Computed values

Cs4Si3Te3 (Fmm2); r2SCAN; cell volume per atom: 43.3 Å³ per atom
ordered Hf0.75Zr0.25N (Cmmm), under uniaxial strain of +1% in the [001] direction; PET-OMat-S (machine-learned potential); cell volume per atom: 11.8 Å³ per atom
body-centered cubic gold; rVV10; cell volume per atom: 18.7 Å³ per atom [experimental value: Au (Fm-3m): volume 16.88 Å³/atom (293 K, diffraction)]
ordered MgS0.5Te0.5 (P3m1); PET-OMAD-S (machine-learned potential); cell volume per atom: 27.5 Å³ per atom
PbSeSnTe (R3m); TPSS; cell volume per atom: 31.1 Å³ per atom
AgLiO (I4/mmm); r²SCAN+D3(BJ)-ATM; cell volume per atom: 13.0 Å³ per atom
ScCu2InO4 (P2/m); SevenNet-0 (machine-learned potential); cell volume per atom: 13.7 Å³ per atom
SnWO5 (Pmn21); PET-MAD-S 1.6 (machine-learned potential); cell volume per atom: 14.0 Å³ per atom